DFT results

Compound	Symmetry	System	Functional	Remark	Result	experimental value
Sn2Ge2SeS	P4mm, no. 99	-	PET-OMAD-S (machine-learned potential)	without LO-TO splitting	maximum zone-center phonon frequency (no LO-TO splitting) 166 cm⁻¹	-
Fe2Co2PtNi3	P4mm, no. 99	under uniaxial strain of -2% in the [001] direction	EAM (force field)	-	mean atomic volume 11 A^3/atom	-
Sb2SSeI2	-	sheet, isotropic in-plane strain of +1.5%	PBE+D3	-	ionization energy 6.1 eV	-
hexagonal molybdenum ditelluride	-	-	r²SCAN+rVV10	without LO-TO splitting	maximum zone-center phonon frequency (no LO-TO splitting) 292 cm⁻¹	highest zone-centre phonon = 290 cm⁻¹ (micro-Raman)